Simulation summary

With LDA against the same structure, we obtain for TlBCl4 in P-1, triclinic (compare: structure) a LDA energy relative to the lower-energy structure reported for its trial of 86 meV atom⁻¹.
With r²SCAN, we obtain for Be2Li in Fd-3m, cubic a cell volume per atom of 10.2 Å3/atom.
With r²SCAN, we obtain for Ti2CoH8 in I4/mmm a cell volume per atom of 5.7 Å3/atom.
With G₀W₀@r2SCAN (with r2SCAN's spin-orbit coupling added), we obtain for BaXeF8 in I-4 a calculated Eg^dir (G0W0+SOC) of 6.49 eV and a calculated direct QP gap minus fundamental QP gap (G_0W_0, SOC included) of 0.03 eV.
Calculations on BiRb3F6 in P-31c, trigonal with r²SCAN yield a cell volume per atom of 22.7 Å3/atom.
With r²SCAN, we obtain for Cu2MgSc2 in P4/mbm, tetragonal a cell volume per atom of 18.2 Å3/atom.
Calculations on ScRbSe2 in R-3m, rhombohedral with r2SCAN+rVV10 yield a calculated band gap of 1.71 eV.
With r²SCAN, we obtain for OsRuBaO6 in P2/m, monoclinic a maximum on-site magnetic moment of 1.21 Bohr magnetons and a saturation magnetization of 0.34 T.
With r2SCAN+U, we obtain for Fe2Mn7O10 in P2, monoclinic a formation energy of -1.84 eV atom⁻¹.
Calculations on AuMgF7 in Imma, orthorhombic with r²SCAN yield a magnetic moment of 0.00 μB per atom.
When Mn4CaSi5O15 (P-1) is measured, the volume is 11.68 Å³/atom (diffraction). With r2SCAN+U, we obtain for Mn4CaSi5O15 in P-1, triclinic a cell volume per atom of 11.8 Å3/atom.
Calculations on FeTiO(PO4) in C2/c with r2SCAN+U yield a cell volume per atom of 11.6 Å3/atom.
Calculations on Ca2BiVO6 in Cmc21 with r2SCAN+rVV10 yield a theoretical density of 5.02 g/cc, an E_hull (compound itself excluded from the hull) of -41 meV atom⁻¹ and an energy of cohesion of 5.65 eV atom⁻¹.
With HSE06, we obtain for Ho2B3F15 in C2, monoclinic (remark: 4f levels left out) a calculated minimum direct energy gap of 9.79 eV.
Calculations on CdNaCsO2 in C2/c, monoclinic with r²SCAN yield a cell volume per atom of 18.9 Å3/atom.
With r²SCAN, we obtain for Zr3CP in Cmcm, orthorhombic a theoretical density of 6.31 g/cc, an E_hull (compound itself excluded from the hull) of -37 meV atom⁻¹, an energy of cohesion of 6.79 eV atom⁻¹ and a DOS(EF) of 0.39 per eV per atom.
Experimentally, LaSe (Fm-3m) has a volume of 27.82 Å³/atom (diffraction). Calculations on rock-salt lanthanum monoselenide in Fm-3m, cubic with r²SCAN yield a cell volume per atom of 28.5 Å3/atom.
With HSE06, we obtain for TlCu3O2 in P-3m1 a calculated minimum direct energy gap of 1.77 eV.
Calculations on HfMnS2 in P63/mmc, hexagonal with r²SCAN yield a formation energy of -1.35 eV atom⁻¹.
Calculations on TaTlF6 in R-3, rhombohedral with r²SCAN yield a theoretical density of 5.32 g/cc and an energy of cohesion of 5.10 eV atom⁻¹.
Calculations on Tl2SnCl6 (thallium hexachlorostannate) in Fm-3m, cubic with HSE06 yield a calculated minimum direct energy gap of 3.70 eV.
With RPBE against the same mixture, we obtain for LaIrSi3 in I4mm (compare: mixture) a RPBE energy relative to the mixture of competing phases of -62 meV atom⁻¹.
With r2SCAN+rVV10, we obtain for BaNbO16I5 in Cc, monoclinic a formation energy of -1.06 eV atom⁻¹.
Calculations on Au2ZrSc in Pm, monoclinic with r²SCAN yield a cell volume per atom of 20.2 Å3/atom.